Computed values

compound	symmetry	system	theory	result	expt.
fcc nickel	-	-	BEEF-vdW	lattice constant a 3.546 Å	a = 3.524 Å (fcc)
Cu12Sb4S13 tetrahedrite	-	-	r²SCAN+D3	lattice constant a 10.228 Å	a = 10.34 Å (tetrahedrite)
L21-Ni2TiAl	-	-	optB88-vdW	volume 12.7 Å³/atom	-
cubic thulium sesquisulfide	Ia-3, no. 206	-	PBE+D3	formation energy -2.16 eV/atom	-
ulexite (NaCaB5O6(OH)6·5H2O)	-	-	SCAN	bulk modulus 42 GPa	-
rhombohedral B4C	R-3m	-	DFT (PBE)	formation energy -0.03 eV/atom	formation enthalpy = -71 kJ/mol, or -0.147 eV/atom (298 K)
Tl2SnS3	C2/m	-	r²SCAN+D3	formation energy -0.51 eV/atom	-
CsCl-type ScRu	-	-	PBE+D3	volume 15.9 Å³/atom	volume = 16.43 Å³/atom (diffraction)
cubic Li2Pd3B	P4_332, no. 212	-	DFT (r2SCAN)	cohesive energy 4.06 eV per atom	-
tetragonal Nd10OSe14	I4_1/acd, no. 142	-	hybrid DFT (HSE06)	formation energy -2.25 eV/atom	-
2H-molybdenum diselenide	-	-	DFT (PBEsol)	theoretical least direct gap 1.49 eV	smallest direct gap = 1.54 eV (spectroscopic ellipsometry)
cubic scandia	-	-	DFT (PBEsol)	lattice constant a 9.788 Å	a = 9.845 Å (cubic)
orthorhombic Cs2ZnGe3Te8	P2_12_12_1, no. 19	-	DFT (PBEsol)	formation energy -0.37 eV/atom	-
CuAlTe2	I-42d	-	r²SCAN+rVV10	volume 27.0 Å³/atom	-
monoclinic NaBa2Cu3S5	C2/m, no. 12	geometry optimized with r2SCAN	CAM-B3LYP	theoretical band gap 4.41 eV	-
cubic lanthana	Ia-3, no. 206	-	BLYP	lattice constant a 11.540 Å	a = 11.37 Å (cubic C-type (bixbyite))